Computed values

Q: What does HSE give for monoclinic Ca7Ti8SnO24 (Cm, No. 8) (spin-unpolarized)?
A: The enthalpy of formation is -3.13 eV/atom.

Task: estimate the r2SCAN+rVV10 result for monoclinic TlZnAsO4 (P21, No. 4).
Answer: enthalpy of formation -1.45 eV/atom

Q: What does r2SCAN+U give for Li4Ni3Mn3O12 (P-1)?
A: The enthalpy of formation is -1.76 eV/atom.

Q: What does r²SCAN give for hexagonal Zr2Mn3Os (P63/mmc, No. 194)?
A: The enthalpy of formation is -0.32 eV/atom.

Q: What does r²SCAN give for Pt32B (Pm-3m) (no spin)?
A: The enthalpy of formation is -0.01 eV/atom.

Q: What does r²SCAN give for Nb2Te3 (C2/m)?
A: The enthalpy of formation is -0.53 eV/atom.

Q: What does r²SCAN give for monoclinic BiMg2N3 (C2/m, No. 12) (spin-unpolarized)?
A: The enthalpy of formation is -0.16 eV/atom.

Q: What does r2SCAN+U give for SrNi4O8 (R-3m)?
A: The enthalpy of formation is -1.26 eV/atom.

Q: What does r2SCAN+rVV10 give for tetragonal SmNiSb2 (P4/nmm, No. 129)?
A: The enthalpy of formation is -0.82 eV/atom.

Q: What does r²SCAN give for monoclinic Pb2Zr3O8 (C2/m, No. 12)?
A: The enthalpy of formation is -2.88 eV/atom.

Task: estimate the r²SCAN result for tetragonal HfPd6Sn (P4/mmm, No. 123).
Answer: enthalpy of formation -0.70 eV/atom

Q: What does r²SCAN give for tetragonal Ca3Al2O6 (I4/mmm, No. 139)?
A: The enthalpy of formation is -3.26 eV/atom.
Experiment gives Ca3Al2O6 (Pa-3) a formation enthalpy of -861 kcal/mol (298 K).

Task: estimate the r2SCAN+rVV10 result for orthorhombic BaAg2SiTe4 (I222, No. 23).
Answer: enthalpy of formation -0.61 eV/atom

Task: estimate the r²SCAN result for monoclinic Ca2RuGe2 (C2/m, No. 12).
Answer: enthalpy of formation -0.63 eV/atom

Q: What does r2SCAN+rVV10 give for monoclinic AgNbO3 (C2/m, No. 12)?
A: The enthalpy of formation is -2.13 eV/atom.

Q: What does optB86b-vdW give for tetragonal Rb2HgCl2F2 (I4/mmm, No. 139)?
A: The enthalpy of formation is -1.98 eV/atom.

Q: What does HSE give for cubic La3Sc5O12 (Ia-3d, No. 230)?
A: The enthalpy of formation is -3.62 eV/atom.

Q: What does optB86b-vdW give for monoclinic Y3C (C2/m, No. 12)?
A: The enthalpy of formation is -0.23 eV/atom.

Task: estimate the HSE result for orthorhombic Ba2BeP2 (Ibam, No. 72).
Answer: enthalpy of formation -1.02 eV/atom

Task: estimate the r2SCAN+rVV10 result for monoclinic CsAgZrTe3 (P21/m, No. 11).
Answer: enthalpy of formation -0.97 eV/atom

Task: estimate the r²SCAN result for CsTi2OSe2 (P4/mmm).
Answer: enthalpy of formation -1.96 eV/atom

Task: estimate the HSE result for rhombohedral CuTaO3 (R-3c, No. 167).
Answer: enthalpy of formation -2.13 eV/atom

Q: What does r2SCAN0 give for Ga7Ru(BF4)8 (P1)?
A: The enthalpy of formation is -2.66 eV/atom.

Q: What does r²SCAN give for orthorhombic SrPdZn (Pnma, No. 62) (spin-unpolarized)?
A: The enthalpy of formation is -0.57 eV/atom.

Task: estimate the r2SCAN+rVV10 result for LaPdBi (F-43m).
Answer: enthalpy of formation -1.09 eV/atom

Q: What does HSEsol give for zinc-blende SnTe (spin-unpolarized)?
A: The enthalpy of formation is 0.10 eV/atom.
In experiments on SnTe (Fm-3m), the formation enthalpy is -60.6 kJ/mol (give or take 0.043, at 298 K, by mass spectrometry of the vapour).

Task: estimate the r2SCAN+rVV10 result for orthorhombic Sc2GaAs (Cmcm, No. 63).
Answer: enthalpy of formation -1.14 eV/atom

Task: estimate the r²SCAN result for triclinic RaCa7Nb8O24(O2)4 (P1, No. 1).
Answer: enthalpy of formation -2.84 eV/atom

Task: estimate the r²SCAN result for trigonal Sc2C (P-3m1, No. 164).
Answer: enthalpy of formation -0.55 eV/atom

Task: estimate the r²SCAN result for tetragonal Cu2GaAlTe4 (I-4, No. 82).
Answer: enthalpy of formation -0.38 eV/atom

Task: estimate the r2SCANh result for Mg3WN4 (Pmn21).
Answer: enthalpy of formation -1.06 eV/atom

Q: What does HSEsol give for Mg16Sn15SiAs16P16 (C2)?
A: The enthalpy of formation is -0.37 eV/atom.